{"formula": "SiGe3", "sg": "P-4m2", "case": "under biaxial strain of -3% in the (001) plane", "xc": "PBEsol", "lattice constant a [Å]": 3.848, "lattice constant c [Å]": 5.722, "density [g/cm³]": 4.822, "mean distance to the nearest neighbour [Å]": 2.388, "shortest distance from Ge to its first shell of neighbours [Å]": 2.378, "longest distance from Ge to its first shell of neighbours [Å]": 2.417}
{"formula": "PtNiGeSi", "sg": "Pm", "case": "under biaxial strain of +1% in the (100) plane", "xc": "PBEsol", "lattice constant a [Å]": 5.374, "lattice constant b [Å]": 3.529, "lattice constant c [Å]": 5.972, "density [g/cm³]": 10.39, "mean distance to the nearest neighbour [Å]": 2.360, "shortest distance from Ge to its first shell of neighbours [Å]": 2.383}
{"formula": "Ni-Ag-Sn compound Ni3Ag3Sn2", "sg": "Pm", "case": "uniaxially strained by -0.8% along [100]", "xc": "PBEsol", "lattice constant a [Å]": 5.182, "lattice constant b [Å]": 4.345, "lattice constant c [Å]": 5.462, "density [g/cm³]": 9.967, "mean distance to the nearest neighbour [Å]": 2.591, "shortest distance from Ni to its first shell of neighbours [Å]": 2.511}
{"formula": "MnP-type NiSi", "sg": "Pnma", "case": "at 10 GPa", "xc": "PBEsol", "lattice constant a [Å]": 5.023, "lattice constant b [Å]": 3.331, "lattice constant c [Å]": 5.371, "density [g/cm³]": 6.414, "mean distance to the nearest neighbour [Å]": 2.239, "shortest distance from Si to its first shell of neighbours [Å]": 2.239, "lab value": "NiSi (orthorhombic, Pnma) at ambient pressure: density 5.97 g/cm³ (calculated from X-ray lattice constants); NiSi (Pnma): a = 5.173, b = 3.338, c = 5.605 Å (diffraction, on the paper's own axes)"}
{"formula": "CsAs4F13", "sg": "I-4", "xc": "PBEsol", "remark": "doubtful", "lattice constant a [Å]": 9.571, "lab value": "a = 9.568, c = 6.726 Å (200 K, diffraction)"}
{"formula": "copper lead oxide (Cu2PbO2)", "sg": "C2/c", "case": "under biaxial strain of -2.25% in the (001) plane", "xc": "PBE", "lattice constant a [Å]": 8.083, "lattice constant b [Å]": 8.254, "lattice constant c [Å]": 6.185, "density [g/cm³]": 7.933, "mean distance to the nearest neighbour [Å]": 1.958, "shortest distance from Cu to its first shell of neighbours [Å]": 1.873, "lab value": "Cu2PbO2 (C2/c): a = 8.223, b = 8.289, c = 6.015 Å (diffraction, on the paper's own axes)"}
{"formula": "Zn2SeTe", "sg": "R3m", "case": "under biaxial strain of +1.5% in the (0001) plane", "xc": "PBEsol", "lattice constant a [Å]": 4.207, "lattice constant c [Å]": 20.10, "density [g/cm³]": 5.455, "mean distance to the nearest neighbour [Å]": 2.503, "shortest distance from Te to its first shell of neighbours [Å]": 2.600, "longest distance from Te to its first shell of neighbours [Å]": 2.628}
{"formula": "Cu2GaAlO4", "sg": "P2/m", "case": "at 5 GPa", "xc": "PBE", "lattice constant a [Å]": 5.058, "lattice constant b [Å]": 2.911, "lattice constant c [Å]": 5.957, "density [g/cm³]": 5.681, "mean distance to the nearest neighbour [Å]": 1.884, "shortest distance from O to its first shell of neighbours [Å]": 1.860}
{"formula": "indium aluminum zinc oxide (InAlZnO4)", "sg": "R3m", "case": "under biaxial strain of +2% in the (0001) plane", "xc": "PBE", "lattice constant a [Å]": 3.361, "lattice constant c [Å]": 25.50, "density [g/cm³]": 5.415, "mean distance to the nearest neighbour [Å]": 1.970, "shortest distance from Al to its first shell of neighbours [Å]": 1.874, "longest distance from Al to its first shell of neighbours [Å]": 1.940}
{"formula": "lithium vanadium oxide (Li3VO4)", "sg": "Pmn21", "xc": "PBE+U", "lattice constant a [Å]": 6.369, "lattice constant b [Å]": 5.489, "lattice constant c [Å]": 5.016, "lab value": "a = 6.336, b = 5.456, c = 4.96 Å (powder X-ray diffraction, on the paper's own axes)"}
{"formula": "chromium iron gallium carbide (Cr3Fe3Ga2C2)", "sg": "P-4m2", "xc": "PBE", "lattice constant a [Å]": 3.816, "lattice constant c [Å]": 7.687, "density [g/cm³]": 7.223, "mean distance to the nearest neighbour [Å]": 2.061}
{"formula": "Ti-W compound Ti2W5", "sg": "Fmmm", "xc": "PBEsol", "lattice constant a [Å]": 3.146, "lattice constant b [Å]": 4.485, "lattice constant c [Å]": 31.11, "density [g/cm³]": 15.36, "mean distance to the nearest neighbour [Å]": 2.716, "shortest distance from W to its first shell of neighbours [Å]": 2.705}
{"formula": "B19 TiAu martensite", "xc": "PBE", "lattice constant a [Å]": 4.630, "lattice constant b [Å]": 2.988, "lattice constant c [Å]": 4.943, "density [g/cm³]": 11.89, "mean distance to the nearest neighbour [Å]": 2.834, "lab value": "a = 4.632, b = 2.949, c = 4.886 Å (polycrystal, 300 K, X-ray diffraction, on the paper's own axes)"}
{"formula": "Co-Fe compound CoFe", "sg": "R-3m", "xc": "PBEsol", "lattice constant a [Å]": 2.480, "lattice constant c [Å]": 12.10, "density [g/cm³]": 8.872, "mean distance to the nearest neighbour [Å]": 2.473, "lab value": "CoFe (phase not stated): density 8031 kg/m³"}
{"formula": "In8Te2Se3S3", "sg": "Pm", "case": "under biaxial strain of +1.5% in the (001) plane", "xc": "PBE+D3(BJ)", "lattice constant a [Å]": 7.074, "lattice constant b [Å]": 4.102, "lattice constant c [Å]": 16.57, "density [g/cm³]": 5.205, "mean distance to the nearest neighbour [Å]": 2.627, "shortest distance from S to its first shell of neighbours [Å]": 2.540}
{"formula": "cadmium manganese sulfide (Cd2MnS3)", "sg": "Imm2", "case": "uniaxially strained by +2.25% along [010]", "xc": "PBEsol", "lattice constant a [Å]": 4.053, "lattice constant b [Å]": 12.37, "lattice constant c [Å]": 5.597, "density [g/cm³]": 4.450, "mean distance to the nearest neighbour [Å]": 2.429, "shortest distance from S to its first shell of neighbours [Å]": 2.377}
{"formula": "titanium chromium nickel silicide (Ti2Cr2Ni4Si7)", "sg": "I4/mmm", "xc": "PBE", "lattice constant a [Å]": 12.40, "lattice constant c [Å]": 4.861}
{"formula": "Ba4Zr2SnPbO12", "sg": "I4/mmm", "xc": "PBEsol", "lattice constant a [Å]": 5.939, "lattice constant c [Å]": 16.67, "density [g/cm³]": 7.057, "mean distance to the nearest neighbour [Å]": 2.250, "shortest distance from Ba to its first shell of neighbours [Å]": 2.953, "longest distance from Ba to its first shell of neighbours [Å]": 2.970}
{"formula": "magnesium oxide (MgO)", "sg": "P42/mnm", "case": "uniaxially strained by +1% along [001]", "xc": "PBEsol", "lattice constant a [Å]": 5.481, "lattice constant c [Å]": 3.308, "density [g/cm³]": 2.695, "mean distance to the nearest neighbour [Å]": 1.958, "shortest distance from Mg to its first shell of neighbours [Å]": 1.958, "longest distance from Mg to its first shell of neighbours [Å]": 2.000, "lab value": "unstrained MgO (periclase, Fm-3m): density 3.6 g/cm³ (298 K)"}
{"formula": "Pd6Ge2Si", "sg": "P-6", "xc": "PBEsol", "lattice constant a [Å]": 6.609, "lattice constant c [Å]": 3.451, "density [g/cm³]": 10.33, "mean distance to the nearest neighbour [Å]": 2.478}
{"formula": "In5GaSe6", "case": "sheet", "xc": "r2SCAN", "lattice constant a [Å]": 3.987, "lattice constant b [Å]": 20.75, "mean distance to the nearest neighbour [Å]": 2.600, "height between the outermost atoms [Å]": 5.413, "shortest distance from Se to its first shell of neighbours [Å]": 2.465, "longest distance from Se to its first shell of neighbours [Å]": 2.670}
{"formula": "Ag-Al compound AgAl3", "sg": "P4/mmm", "xc": "PBE", "lattice constant a [Å]": 2.888, "lattice constant c [Å]": 8.017, "density [g/cm³]": 4.688, "mean distance to the nearest neighbour [Å]": 2.861, "shortest distance from Al to its first shell of neighbours [Å]": 2.860, "longest distance from Al to its first shell of neighbours [Å]": 2.888}
{"formula": "NbMoSSe3", "sg": "P3m1", "case": "-0.5% biaxial strain in the (0001) plane", "xc": "rev-vdW-DF2", "lattice constant a [Å]": 3.321, "lattice constant c [Å]": 12.76, "density [g/cm³]": 6.236, "mean distance to the nearest neighbour [Å]": 2.529, "shortest distance from Mo to its first shell of neighbours [Å]": 2.435, "longest distance from Mo to its first shell of neighbours [Å]": 2.553}
{"formula": "K2PbClF6", "sg": "Fm-3m", "case": "at a pressure of 0.5 GPa", "xc": "r2SCAN", "lattice constant a [Å]": 9.410, "density [g/cm³]": 3.466, "mean distance to the nearest neighbour [Å]": 2.384, "shortest distance from K to its first shell of neighbours [Å]": 3.339, "longest distance from K to its first shell of neighbours [Å]": 3.339, "change in volume [%]": -2.295}